Simulation summary

formula	symmetry	system	method	remark	result	experimental value
Hf3 S5 Te1	-	nanosheet	PBE	-	theoretical E_g 0.9 eV	-
Au1 Mg1 Pb1 Y1	#216	+1% biaxial strain in the (001) plane	PBE	-	direction-averaged in-plane stress σ_ip (positive for tension) 0.464 GPa	-
ordered In0.25Ga0.75Se	#156	-	PBE+D3(BJ)	-	theoretical lowest direct bandgap 0.562 eV	-
scandium niobate	#115	-	PBE	-	theoretical lowest direct bandgap 2.137 eV	ScNbO4 (monoclinic wolframite-type, P2/c): band gap 4.8 eV (powder, UV-vis diffuse reflectance)
Hf1 S1 Se3 Sn1	#156	-	GW (G₀W₀@PBEsol)	-	theoretical lowest direct bandgap 1.786 eV	-
TaSbO5	I4mm	at 2.5 GPa	HSE06@PBE	-	theoretical lowest direct bandgap 3.749 eV	-
O8 Ru1 V3	#65	-0.5% uniaxial strain along [001]	PBE	doubtful	a-axis lattice constant 6.536 Å; b-axis lattice constant 6.585 Å; length of lattice vector c 5.615 Å; density 5.248 g cm⁻³; average distance from each atom to its closest neighbor 1.921 Å; shortest O nearest-neighbour distance 1.911 Å	-
LaCd3	Fm-3m	at 3 GPa	r2SCAN	-	volume per atom 24 A^3/atom	-
ordered Cd0.5Hg0.5Te	#115	+2% biaxial strain in the (100) plane	SevenNet-0+D3(BJ) (machine-learned potential)	-	energy difference ΔE with respect to the unstrained lattice 4.024 meV/atom; direction-averaged in-plane stress σ_ip (positive for tension) 0.883 GPa	-
CuPt-ordered Ga0.5Al0.5As	#160	+2% biaxial strain in the (0001) plane, other dimensions held	PET-MAD-S 1.6 (machine-learned potential)	-	energy difference ΔE with respect to the unstrained lattice 9.258 meV/atom; direction-averaged in-plane stress σ_ip (positive for tension) 3.086 GPa	-
CrMoAl8	C2/m	-	MS2	-	net magnetization 0.1 Bohr magnetons per atom	-
Ga2AsSb	R3m	+4.5% uniaxial strain along [0001]	CHGNet 0.3.0 (machine-learned potential)	-	volume per atom 27 A^3/atom	-